Computed values

compound, space group, case, expt., method, remark, result
ordered In₀.₅Al₁.₅S₃, Cm, -, -, MACE-MPA-0 (machine-learned potential), -, bulk modulus 71 GPa
YScSn, I4/mmm, -, -, DFT (PBE), -, bulk modulus 64 GPa
Cs2TiF6, P-3m1, -, -, HSEsol, -, computed smallest direct gap 6.933 eV
ReMoO6, P4mm, on the lattice of WMoO6, -, DFT-LDA, -, density of states within about 0.2 eV of the Fermi level 0.196 states/eV per atom
LaB₂, P6/mmm, "biaxial ε∥ = +3%, (112̄0) plane", -, r2SCAN meta-GGA, without LO-TO splitting, highest zone-center phonon 728 cm⁻¹
LuAgS2, I41/amd, +1.6% biaxial strain in the (100) plane, -, DFT (PBE), -, electron effective mass 0.26 electron masses
wurtzite AlN, P63mc, at 6 GPa, "AlN (P63mc) at ambient pressure: electronic permittivity = 4.6; AlN (wurtzite, P63mc) at ambient pressure: refractive index = 2.2 (300 K)", r2SCAN+D4, -, lowest optical phonon at the zone centre (negative if imaginary) 249.9 cm⁻¹; mean electronic relative permittivity 4.149; long-wavelength refractive index (mean over directions) 2.037; birefringence (extraordinary less ordinary index) 0.048
CuAl₇, C2/m, "biaxial ε∥ = -3.6%, (001) plane", -, DFT (PBEsol), -, volume 14.9 Å³ per atom
CdZnSSe, P3m1, -, "Cd0.5Zn0.5S0.5Se0.5 (wurtzite, P63mc): band gap = 2.45 eV (film, 300 K, optical transmission)", r2SCAN meta-GGA, -, computed band gap 1.13 eV
rock-salt LiBr, Fm-3m, -, volume = 20.81 Å³/atom (diffraction), r2SCAN meta-GGA, -, volume 20.3 Å³ per atom
cubic perovskite YAlO3, Pm-3m, -, -, HSEsol, -, computed smallest direct gap 4.961 eV
ordered MoSe₁.₅Te₀.₅, P3m1, under uniaxial strain of +1.2% in the [112̄0] direction, "MoSe1.5Te0.5 (alloy, P63/mmc): optical gap = 1.42 eV (1 layer, photoluminescence peak)", PBE+D3(BJ), -, computed band gap 0.55 eV